Computed values

crystal & space group & case & expt. & method & remark & result \\
\hline
BN & F-43m & +1.5% biaxial strain in the (111) plane & unstrained BN (F-43m): static permittivity 7.1 (300 K, infrared reflectivity) & DFT (PBE) & - & low-frequency dielectric constant 7.1 \\
tetragonal TiBaO$_{3}$ & - & (001) plane strained biaxially by -0.5% & unstrained TiBaO3 (P4mm): volume 12.86 Å³/atom (diffraction) & DFT (PBEsol) & - & volume 12.8 Å3/atom \\
CoRu$_{7}$ & P4/mmm, tetragonal & - & - & DFT (PBEsol) & - & length of lattice vector a 5.277 Å; lattice parameter c 3.729 Å; mass density 12.25 g/cm^3; mean nearest-neighbor separation 2.612 Å; shortest Ru–neighbor distance in the first coordination shell 2.592 Å; longest Ru bond length in the first coordination shell 2.685 Å \\
NiPtCoFe & Pmmm, orthorhombic & (001) plane strained biaxially by +0.75% & - & SevenNet-l3i5 (machine-learned potential) & - & volume 12.4 Å3/atom \\
In$_{3}$Na & Pm$\bar{3}$m, cubic & - & - & AM05 & doubtful & N(E) within ~0.2 eV of E$_{F}$ 0.497 states/eV per atom; avg. Fermi velocity v$_{F}$ 10.19 10⁵ m/s \\
ZnCu$_{2}$Ni & P4/mmm, tetragonal & uniaxial strain ε = +1.6% along [110] & unstrained ZnCu2Ni (P4/mmm): volume 12.01 Å³/atom (diffraction) & DFT-LDA & - & volume 11.1 Å3/atom \\
WHfN$_{2}$ & P$\bar{6}$, hexagonal & - & - & WC & - & N(E) within ~0.4 eV of E$_{F}$ 0.135 states/eV per atom \\
InAl3N4 & P3m1 & - & - & RPBE & - & electron effective mass m* 0.28 m₀ \\